| Crystal | Symmetry | Case | Functional | Remark | Result | measured |
|---|---|---|---|---|---|---|
| rhombohedral Sb2Te3 | - | atomically thin sheet, thickness 1 layer | r²SCAN+D3(BJ) | - | cleaving energy 0.3 J/m^2 | - |
| LiSbS2(001) slab | C2/c | 5.5 Å thin film | PBE+D3(BJ) | - | ionisation energy 4.6 eV | - |
| fluorite CaF2(111) slab | - | 12.5 Å thin film | DFT (r2SCAN) | doubtful: it includes the strain energy of another functional's geometry | γ_surf 0.5 J/m^2 | surface energy = 0.45 J/m² ((111) face, 298 K) |
| ordered Sb2S1.5Te1.5 | - | atomically thin sheet | DFT (PBE) | - | calculated maximum bandgap in the neighbourhood of the Fermi energy 0.826 eV; calculated energy separation between the highest filled and lowest empty states 0.826 eV | - |
| MoGeSi | I4mm | tin atom occupying a germanium lattice site, 1 out of 9 | SevenNet-0 (machine-learned potential) | - | ΔE_sub 1.0 eV | - |
| GeBi2Te4 | R3m | atomically thin sheet, thickness 1 layer | rev-vdW-DF2 | doubtful | ionisation energy 5.4 eV | - |
| CdPd5Au3In3Sn3 | P3 | middle pair | MACE-MPA-0 (machine-learned potential) | doubtful: the cell, or its vacuum, may be too small for this result | E_int of the pair (< 0 for attraction) -0.053 eV | - |
| Pd-In-Sn compound PdInSn | P3m1 | - | DFT (r2SCAN) | - | density of states N(E) averaged over approximately EF ± 0.4 eV 0.382 states/eV per atom | - |
| Hf2Zr2C3N | R3m | - | LAK | - | density of states N(E) averaged over approximately EF ± 0.4 eV 0.140 states/eV per atom | - |
| CrMo3C2N2 | P-3m1 | - | DFT (PBEsol) | doubtful | stiffness matrix element C33 850.5 GPa; stiffness matrix element C44 285.1 GPa; ν (Hill average) 0.214; longitudinal wave speed cL in a polycrystal 9.263 km s⁻¹; transverse sound velocity vt of the polycrystalline aggregate 5.584 km s⁻¹; θD from the mean sound velocity 868.2 K | - |
| Si-I(001) slab | - | H-passivated thin film, t = 6.8 Å | DFT (PBEsol) | - | calculated bandgap energy 1.6 eV | bulk Si (diamond cubic, Fd-3m): band gap = 1.12 eV (300 K, absorptance spectroscopy with Tauc analysis) |
| ordered Sc0.25In0.25Al0.5N | I-4 | neutral vacancy on the nitrogen sublattice, 32-site supercell, all Δμ = 0 relative to the elemental phases | DFT (LDA) | doubtful: it includes the strain energy of another functional's geometry | energy of formation 4.3 eV | - |